CdCl2, S_Cl in a sheet, 1 in 24 | r2SCAN meta-GGA (remark: doubtful) | ionization energy: 7.81 eV
Hf2Sn2TeS3Se4 (space group P1) | PET-OMat-S (machine-learned potential) | volume: 34.4 Å³ per atom
Cs6O2ICl (space group P-6m2), (11-20) surface, 8.1 Å film | DFT (PBE) | mean distance to the nearest neighbour: 2.988 Å | distance between the film's outermost nuclei: 7.558 Å | shortest distance between two atoms: 2.733 Å
ScNbAlGaSb2 (space group Cm) | DFT (PBEsol) | density: 6.843 g/cm³ | mean distance to the nearest neighbour: 2.807 Å | lattice constant a: 7.882 Å | lattice constant b: 7.902 Å | lattice constant c: 7.707 Å | β of the conventional cell: 104.8 °
FeCoB2 (space group Pmn21), (100) facet, 9.0 Å film | DFT (PBE) | work function: 5.00 eV
NaSbO2 (space group C2/c), neutral O vacancy, 32-atom cell, from the pure elements | DFT (PBEsol) | formation energy: 3.75 eV
SnBi (space group I-4m2), (100) surface, 15.5 Å film | r2SCAN meta-GGA (remark: doubtful: it includes the strain energy of another functional's geometry) | surface energy: 0.30 J/m²
cassiterite (SnO2), (001) facet, 8.0 Å film | rigid-ion Morse (force field) | surface energy: 2.57 J/m²
MgZn2S3 (space group R3m) | HSE03 | computed widest gap near the Fermi level: 3.225 eV | computed gap between filled and empty levels: 3.225 eV
Sn2Ge2SSe3 (space group Pm), atomically thin sheet, 1 layer | DFT-LDA (remark: doubtful) | electron affinity: 4.22 eV
ordered Sc0.5Al0.5N (space group Pmn21) | DFT (PBE) | lattice constant a: 3.338 Å | lattice constant b: 5.982 Å | lattice constant c: 4.892 Å
VWCN (space group R3m), (11-20) facet, 6.0 Å film | DFT (PBEsol) | mean distance to the nearest neighbour: 1.941 Å | distance between the film's outermost nuclei: 4.625 Å | shortest distance between two atoms: 1.889 Å
FeCoNi (space group Imm2), (010) facet, 8.8 Å film | DFT (PBE) | work function: 4.64 eV
ordered GaAs0.5Sb0.5 (space group R3m), neutral V_Sb (site 1 of 2), 32-atom cell, from the pure elements | DFT (PBE) (remark: doubtful: it includes the strain energy of another functional's geometry) | formation energy: 1.62 eV
delta-Ni2Al3, (0001) facet, 14.8 Å film | DFT (PBE) (remark: doubtful) | density of states within about 0.2 eV of the Fermi level: 0.259 states/eV per atom
TiO2-B | DFT (PBE) | volume: 12.2 Å³ per atom; vs experiment: TiO2 (P42/mnm): volume = 10.39 Å³/atom (diffraction)